## rhombohedral PdHfO$_3$ (space group R$\bar{3}$, No. 148), at the lattice parameters of NiHfO$_3$
DFT-HSE06 results
calculated band-gap energy: 0.00 eV

## NbTaTi2Si4 (space group Pmm2)
DFT-r2SCAN results
remark: doubtful: it includes the strain energy of another functional's geometry
formation energy from the elements: -0.41 eV atom⁻¹

## trigonal ordered Ta$_{0.5}$Nb$_{0.5}$C (space group P3m1, No. 156)
PET-OMAD-S (machine-learned potential) results
G$_{VRH}$: 144.3 GPa
polycrystalline Young's modulus (Hill): 371.0 GPa
second-order elastic constant C$_{11}$: 473.5 GPa
second-order elastic constant C$_{12}$: 175.8 GPa
second-order elastic constant C$_{13}$: 217.9 GPa
second-order elastic constant C$_{33}$: 424.1 GPa

## monoclinic W$_4$S$_3$Se$_4$Te (space group Cm, No. 8), uniaxially strained by -0.8% along [010]
GFN1-xTB (tight binding) results
calculated band-gap energy: 1.17 eV

## monoclinic FeRuCo$_2$Ni$_2$ (space group Pm, No. 6)
DFT-PBEsol results
calculated band-gap energy: 0.00 eV

## orthorhombic MgCo$_3$Ni$_3$Sn$_6$ (space group Cmm2, No. 35), (001) biaxial strain, ε = +0.8%
DFT-PBEsol results
magnetic moment per atom: 0.08 Bohr magnetons per atom

## cubic NaSi$_2$ (space group P4$_1$32, No. 213)
DFT-PBEsol results
volume: 21.5 Å³/atom

## CsK2ScV2O8 (space group P-3m1), -2% uniaxial strain along [11-20]
DFT-PBE results
strain energy per atom: 2.398 meV per atom
σ (uniaxial, tension positive): -2.167 GPa

## NaH6SeO6F (space group R3)
SevenNet-0 (machine-learned potential) results
second-order elastic constant C$_{44}$: 16.21 GPa

## Na4IrO4 (space group I4/m), -2.4% uniaxial strain along [110]
SevenNet-0 (machine-learned potential) results
strain energy per atom: 0.610 meV per atom
σ (uniaxial, tension positive): -0.695 GPa

## AgNO3 (space group R-3c)
SevenNet-0 (machine-learned potential) results
volume: 13.8 Å³/atom
measured: AgNO3 (Pbca): volume = 12.97 Å³/atom (diffraction)

## W2Se3Te, sheet, +1.6% biaxial strain in its plane
DFT-PBE results
m$_e$*: 0.33 m_0

## monoclinic NbMoPt$_4$Si$_6$ (space group Pm, No. 6), uniaxially strained by -0.5% along [010]
MACE-MPA-0 (machine-learned potential) results
strain energy per atom: 0.192 meV per atom
σ (uniaxial, tension positive): -0.818 GPa

## monoclinic NbMoSe$_4$ (space group Cm, No. 8)
rVV10 results
formation energy from the elements: -0.69 eV atom⁻¹

## orthorhombic Ag$_2$AuSn (space group Pmm2, No. 25)
DFT-PBEsol results
remark: doubtful: it includes the strain energy of another functional's geometry
formation energy from the elements: -0.06 eV atom⁻¹

## rhombohedral ordered Ge$_{0.9}$Si$_{0.1}$ (space group R3m, No. 160)
PBE0 results
remark: doubtful: the k-mesh, or the interpolation on it, may be too coarse
calculated lowest direct bandgap: 1.365 eV